formula; space group; system; measured; functional; volume [Å3/atom]
trigonal ZnSiN2; P3m1; +2.25% (0001) biaxial strain; -; PBE+D3; 11.0
coloradoite (HgTe); -; -0.8% axial strain in the [110] direction; unstrained HgTe (F-43m): volume = 33.85 Å³/atom (diffraction); LDA; 33.9
marcasite-type RuAs2; -; -; volume = 16.61 Å³/atom (diffraction); PBE; 17.2
CoRh; P4/mmm; at 12 GPa; -; PBE; 12.0
monoclinic InSe; -; -; -; LDA; 24.7
Pb3HfNb2O9; P4/mmm; at 10 GPa; -; PET-OMat-S (machine-learned potential); 13.3
cubic Ni; Fd-3m; -; Ni (Fm-3m): volume = 10.94 Å³/atom (diffraction); PBE; 11.5
trigonal B2NAs; P3m1; -; -; PBE; 10.0